First-principles data

compound  symmetry  system  expt.  method  remark  result
tetragonal perovskite TiPbO3  -  biaxial ε_∥ = -2.4%, (001) plane  -  GW (G0W0 from PBE)  -  calculated lowest direct band-gap energy E_dir 4.386 eV
PbSiC2  P-4m2  -  -  GGA-PBE  -  mass density 7.639 g/cm³; nearest-neighbor distance averaged over all atoms 2.025 Å; lattice parameter a 3.387 Å; length of lattice vector c 4.915 Å; mean bond length between the Pb site and its 4 nearest neighbours 2.261 Å
HfTiO4  Pc  -2.4% biaxial strain in the (001) plane  HfTiO4 (orthorhombic, Pbcn): optical gap 3.42 eV (film, annealed, indirect allowed transition, XPS Hf:Ti 0.38:0.62, optical absorption)  GGA-PBEsol  -  calculated band-gap energy 3.04 eV
ZnTe  F-43m  -  volume 28.22 Å³/atom (diffraction)  PBE+D3(BJ)  -  mean atomic volume 29.3 Å3/atom
rock-salt HfC  -  biaxially strained by -2.4% in the (001) plane, cell otherwise fixed  -  PET-OMat-S (machine-learned potential)  -  energy relative to the unstrained structure 28.68 meV per atom; mean biaxial stress (tension positive) -16.45 GPa
In2Ca3As4  Pnnm  biaxial ε_∥ = +1.5%, (010) plane  -  GGA-PBEsol  doubtful: the gap is so narrow that the bands may be crossed or inverted  calculated lowest direct band-gap energy E_dir 0.110 eV
Cu3Au-type Ni3Pt  -  P = 2 GPa  -  GGA-PBEsol  doubtful  mean Fermi speed 2.264 10⁵ m/s
AlScY2O6  P4/mmm  keeping the La2ScAlO6 lattice  -  r²SCAN  doubtful  hole effective mass (harmonic mean over directions) 1.090 mₑ
PbPtBa  P-6m2  -  -  GGA-PBEsol  -  D(E) averaged from about 0.2 eV below to about 0.2 eV above E_F 0.630 states/eV per atom; mean Fermi speed 5.495 10⁵ m/s
ZnCd7Se8  P3m1  -  -  Stillinger-Weber (force field)  -  lowest optical-branch frequency at the BZ center (negative for an imaginary mode) 24.69 cm^-1
Fe2PtNi  Cmmm  -  -  LDA  -  net magnetization 1.62 Bohr magnetons per atom
Ga2Al2La  P-3m1  -  -  GGA-PBE  -  D(E) averaged from about 0.2 eV below to about 0.2 eV above E_F 0.504 states/eV per atom; direction-averaged ω_p 4.348 eV; ħω_p,ab 4.231 eV; unscreened plasma frequency along c 4.572 eV; orientation-averaged ρλ product 15.91 10⁻¹⁶ Ω m²; in-plane ρλ product 16.31 10⁻¹⁶ Ω m²
AgKTe  P4/nmm  uniaxial [100] strain of +1%  -  GGA-PBEsol  -  length of lattice vector c 7.841 Å; mass density 5.167 g/cm³; nearest-neighbor distance averaged over all atoms 3.081 Å; distance from tellurium to the closest atom in its first coordination shell 2.882 Å; maximum first-shell Te–neighbour separation r_max 2.899 Å; average transverse strain -0.231 %
Pb2AsTaS6  C2/m  -  -  SevenNet-l3i5 (machine-learned potential)  -  mean atomic volume 23.5 Å3/atom
TiWZr2Si4  Pm  uniaxial [100] strain of -1.6%  -  LDA  -  mean atomic volume 15.2 Å3/atom
Ge2SSe3  -  2D sheet  -  rSCAN  doubtful  E_vac − E_CBM 5.92 eV
Sn2CuAu  R-3  biaxial ε_∥ = +2%, (0001) plane  -  PET-MAD-S 1.6 (machine-learned potential)  -  mean atomic volume 21.4 Å3/atom
Cr3V5Li4O16  Cm  -  -  r²SCAN  -  largest single-site spin moment (m_max) 2.860 Bohr magnetons
NbScSr2O6  I4/mmm  -  -  SevenNet-l3i5+D3(BJ) (machine-learned potential)  -  mean atomic volume 13.5 Å3/atom
TiRuO4  P21/c  +2% biaxial strain in the (010) plane  -  GGA-PBE  -  D(E) averaged from about 0.4 eV below to about 0.4 eV above E_F 0.656 states/eV per atom; spin polarization near the Fermi level -17.15 %; largest single-site spin moment (m_max) 0.302 Bohr magnetons; energy relative to the unstrained structure 9.227 meV per atom; mean biaxial stress (tension positive) 7.370 GPa
KLiTa2O6  R3  +1% uniaxial strain along [0001]  -  HSE06@PBE  -  calculated lowest direct band-gap energy E_dir 4.662 eV
Sn4Fe9Ba  I4/mcm  -  -  GGA-PBE  -  lattice parameter a 8.695 Å; length of lattice vector c 12.43 Å
GeSi3C4  Cm  biaxial ε_∥ = +2%, (001) plane  -  PET-MAD-S 1.6 (machine-learned potential)  -  mean atomic volume 11.5 Å3/atom
cubic SrF2  Fm-3m  -  -  r²SCAN  -  calculated band-gap energy 7.56 eV
InAs  P63/mmc  -  -  r²SCAN  -  lowest optical-branch frequency at the BZ center (negative for an imaginary mode) 69.30 cm^-1
zinc-blende TiC  -  -  -  optB88-vdW  -  CBM effective mass 0.65 mₑ
SnZrSe4  -  2D sheet, keeping the ZrSnS4 lattice  -  LDA  -  calculated band-gap energy 0.00 eV
MgB2Br8  P-3m1  P = 4 GPa  -  PBEsol+D3  -  calculated lowest direct band-gap energy E_dir 1.482 eV
Hf3Si3N8  P-6  -  -  HSE06@PBE  -  calculated band-gap energy 3.39 eV
Au4PbSiP4  Amm2  -  -  GGA-PBE  -  DOS(E_F) 0.264 states/eV per atom
In2SeS  P-3m1  -  -  PBE+D4  -  hole effective mass (harmonic mean over directions) 0.165 mₑ
TaVC2  R-3m  biaxial ε_∥ = +3%, (10-10) plane  -  SCAN  -  calculated band-gap energy 0.00 eV